Compound & Symmetry & Case & Theory & Remark & Result & measured \\
\hline
CuInCl$_4$ & C2/m & - & DFT (r2SCAN) & doubtful: it includes the strain energy of another functional's geometry & enthalpy of formation -1.1 eV/atom & - \\
ZnMn$_2$TiO$_6$ & R3 & (0001) plane strained biaxially by -1.5% & r2SCAN+rVV10 & - & largest atomic spin magnetic moment 4.087 Bohr magnetons; strain energy 5.481 meV per atom; mean biaxial stress (tension positive) -5.857 GPa & - \\
C$_6$H$_8$N$_2$O$_2$ & P2$_1$/c & (010) plane strained biaxially by +1% & PET-OMAD-S+D3(BJ) (machine-learned potential) & - & average volume per atom 8 A^3/atom & unstrained C6H8N2O2 (P21/c): volume = 9.31 Å³/atom (293 K, diffraction) \\
ZrAl5C4 & P3m1 & - & hybrid DFT (HSE06) & - & D(E) averaged from about 0.2 eV below to about 0.2 eV above E$_F$ 0.250 states/eV per atom & - \\